{"formula": "Ca4Pd3Cu", "sg": "Pmm2", "case": "interstitial Si", "xc": "r2SCAN", "remark": "with one Pd atom pushed out of its site", "volume change on inserting one Si atom [Å3]": 20.6}
{"formula": "YNiSn(100) slab", "sg": "Pnma, orthorhombic", "case": "NM calculation", "xc": "r2SCAN", "vacuum work function [eV]": 2.61}
{"formula": "ordered CdTe0.8Se0.2", "sg": "P3m1, trigonal", "experimental value": "CdTe0.8Se0.2 (alloy, F-43m): band gap 1.43 eV (photoluminescence)", "xc": "DD-r2SCANH with spin-orbit coupling", "calculated E_gap [eV]": 1.19}
{"formula": "YCu2O4", "sg": "C2/c, monoclinic", "xc": "r2SCAN+U", "shear modulus of elasticity [GPa]": 72, "Young's modulus [GPa]": 191}
{"formula": "Ca3La4O9(10-2) slab", "sg": "Cc, monoclinic", "xc": "r2SCAN", "E_surf [J/m²]": 1.05}
{"formula": "ZnGa5O8", "sg": "F-43m, cubic", "xc": "r2SCAN", "heat of formation [eV atom⁻¹]": -1.90}
{"formula": "MgCoGa2", "sg": "Cmcm", "xc": "r2SCAN", "heat of formation [eV atom⁻¹]": -0.14}
{"formula": "V2AlSe", "sg": "P63/mmc, hexagonal", "case": "NM calculation", "xc": "r2SCAN", "cell volume per atom [A^3/atom]": 15.0}
{"formula": "CaLaMgTaO6(001) slab", "sg": "Pc, monoclinic", "xc": "r2SCAN", "E_surf [J/m²]": 1.44}
{"formula": "GdFe2SiC", "sg": "Cmcm, orthorhombic", "xc": "r2SCAN", "net magnetization [μ_B/atom]": 0.00}
{"formula": "CdInAsS", "sg": "R3m, rhombohedral", "xc": "r2SCANh", "cell volume per atom [A^3/atom]": 26.9}
{"formula": "SrB2S4", "sg": "R-3, rhombohedral", "xc": "r2SCAN+U ΔSCF, scaled to measurement", "estimated lowest 4f→5d absorption energy of Ce³⁺ [eV]": 2.91}
{"formula": "cubic strontium titanium oxide", "case": "N substitutional on O (NO)", "xc": "the study of a defect (r2SCAN, against HSE06's band edges)", "defect formation energy for a midgap Fermi level, minimized over the allowed atomic chemical potentials [eV]": 1.84}
{"formula": "ZnSnSbP", "sg": "Cc, monoclinic", "case": "temperature: 300, carriers: electrons, doping: 19", "xc": "r2SCAN's bands with HSE06's correction to the gap (with spin-orbit coupling)", "bandgap calculated with spin–orbit coupling (SOC) [eV]": 0.81}
{"formula": "chalcopyrite copper aluminium diselenide", "sg": "I-42d, tetragonal", "experimental value": "band gap 2.67 eV (chalcopyrite, 298 K)", "xc": "HSE06", "calculated Eg^dir [eV]": 2.28}
{"formula": "Pr3NbO4Br6(10-10) slab", "sg": "P63/m, hexagonal", "xc": "band alignment in G0W0 (on r2SCAN's bands)", "remark": "4f levels left out", "ionization energy (G0W0) [eV]": 9.32, "E_vac − E_CBM (G0W0, most stable face) [eV]": 4.78}